crystal	space group	system	functional	remark	result	observed
HfSi3O8	P2/m	-	PBE	-	mean atomic volume 9 Å3/atom	-
In2SeS	P-6m2	-	r2SCAN+D3(BJ)	-	average electron effective mass 0.14 m0	-
PtPd2NiSi4	Pm	under uniaxial strain of +1.5% in the [010] direction	MACE-MPA-0 (machine-learned potential)	-	mean atomic volume 14 Å3/atom	-
SnMoS4	P-6m2	biaxial ε∥ = +0.75%, (0001) plane	PBE+D3(BJ)	-	cell parameter a 3.392 Å; unit-cell edge length c 11.85 Å; calculated density 4.820 g/cm^3; average nearest-neighbor distance ⟨dNN⟩ 2.508 Å; d_min(Mo–first shell) 2.462 Å; distance from Mo to its farthest first-shell neighbor 2.462 Å	-
MgCdSTe	P3m1	biaxial ε∥ = +1%, (0001) plane	PBE	-	lowest zone-center optical phonon frequency (negative if imaginary) 40.92 cm^-1	-
Sr2MgIrO6	Fm-3m	-	PBEsol	not the ground state	net magnetization 0.1 μB/atom	-
PdNi3	C2/m	-	PW91	-	calculated band gap 0.0 eV	-
TiNb2TaC4	P2/m	under uniaxial strain of +2.4% in the [010] direction	r²SCAN	-	mean atomic volume 11 Å3/atom	-
H3Cu2O3Br	R-3m	-	PBEsol	-	DOS near EF (about ±0.4 eV) 0.429 states/eV per atom	-
Ge4Te3S	-	two-dimensional crystal, in-plane εxx = εyy = +2.4%	PBE+rVV10L	-	conduction band minimum below the vacuum level 3.6 eV	-
Mg3SbBi	P3m1	biaxial ε∥ = +0.8%, (0001) plane	PBEsol	without LO-TO splitting	maximum zone-center phonon frequency (no LO-TO splitting) 237 cm^-1	-
D022 hafnium trialuminide	-	-	SCAN	-	DOS near EF (about ±0.2 eV) 0.310 states/eV per atom; mean carrier speed at the Fermi energy 6.861 10⁵ m/s	-
KNa7B4O10	P1	-	PBE+D3	-	average electron effective mass 0.52 m0	-
HfZrRe2Si2	P-62m	-	optB86b-vdW	-	DOS near EF (about ±0.4 eV) 0.258 states/eV per atom; energy difference ΔE with respect to the Amm2 ordered configuration -0.721 meV/atom	-
AlB5N6	Cm	at 16 GPa	LDA	-	distance from N to its farthest first-shell neighbor 1.793 Å; relative change in volume ΔV/V0 -4.141 %	-
hcp copper	P6_3/mmc	-	r²SCAN	-	lowest zone-center optical phonon frequency (negative if imaginary) 115.0 cm^-1	-
Li2CdZnP2	R3m	-	PBEsol	-	cell parameter a 4.144 Å; unit-cell edge length c 20.36 Å; calculated density 4.173 g/cm^3; average nearest-neighbor distance ⟨dNN⟩ 2.487 Å; d_min(P–first shell) 2.435 Å; distance from P to its farthest first-shell neighbor 2.681 Å	-
anatase hafnium dioxide	-	-	SCAN	-	calculated minimum vertical band gap 5.268 eV	HfO2 (phase not stated): smallest direct gap = 5.9 eV
Ba2BiTaO6	R-3	biaxial ε∥ = -1%, (0001) plane	PBEsol	-	hole eff. mass (directional harmonic avg.) 0.412 m0	-
LiMnF3	P213	-	PBEsol	not the ground state	net magnetization 1.0 μB/atom	-
Ti2PtAu	P4/mmm	-	PBE	-	mean atomic volume 16 Å3/atom	-
Ca3MgNi14	R3m	-	PBE	-	mean atomic volume 14 Å3/atom	-
CdMgSn2O6	R3	-	PBE	-	calculated density 6.219 g/cm^3; average nearest-neighbor distance ⟨dNN⟩ 2.091 Å; cell parameter a 5.449 Å; unit-cell edge length c 14.64 Å; average nearest-neighbor distance at the 3-coordinate Mg site 2.105 Å	-
TaTiO4	Cmmm	biaxial ε∥ = -0.75%, (100) plane	PBE	-	DOS near EF (about ±0.2 eV) 0.514 states/eV per atom; spin polarization around the Fermi energy 55.18 %; largest atomic spin magnetic moment 0.485 Bohr magnetons; strain-induced change in total energy 2.223 meV/atom; avg. in-plane stress (+ = tension) -3.833 GPa	-
nickel diarsenide (NiAs2)	C2/c	under uniaxial strain of +1% in the [001] direction	SCAN	doubtful: the k-points may have missed a band edge, or a crossing of bands	calculated band gap 0.3 eV	unstrained NiAs2 (β, rammelsbergite, marcasite type, Pnnm): band gap = 0.05 eV (ceramic, thermal gap, approximate, from data at 400-500 K, resistivity vs temperature)
Ga6AlAs6Sb	Cm	biaxially strained by +1.6% in the (001) plane, cell otherwise fixed	PET-OMat-S (machine-learned potential)	-	strain-induced change in total energy 5.252 meV/atom; avg. in-plane stress (+ = tension) 2.052 GPa	-
CoAuIn2	Cmmm	biaxial ε∥ = +2%, (100) plane	PET-OMat-S (machine-learned potential)	-	strain-induced change in total energy 5.237 meV/atom; avg. in-plane stress (+ = tension) 2.068 GPa	-
Li2AuSb	F-43m	+2.4% uniaxial strain along [111]	r²SCAN	-	cell parameter a 6.579 Å; calculated density 7.762 g/cm^3; average nearest-neighbor distance ⟨dNN⟩ 2.826 Å; d_min(Au–first shell) 2.821 Å; average lateral strain -0.418 %	unstrained Li2AuSb (F-43m): a = 6.442 Å (Li2EX series)
Ac2ZnHg	Fm-3m	-	LDA	-	DOS near EF (about ±0.2 eV) 0.984 states/eV per atom	-
iron (Fe)	Fm-3m	-	PW91	doubtful	largest atomic spin magnetic moment 0.526 Bohr magnetons	Fe (γ (fcc)): ordered moment = 0.7 μB (for Fe, precipitates in fcc copper, 1.5-4.6 K, neutron diffraction)
lithium osmate (LiOsO3)	R-3c	biaxial ε∥ = +3%, (10-10) plane	PBE	-	mean atomic volume 10 Å3/atom	-
LaSc2YO6	R32	-	PBE	-	hole eff. mass (directional harmonic avg.) 0.826 m0	-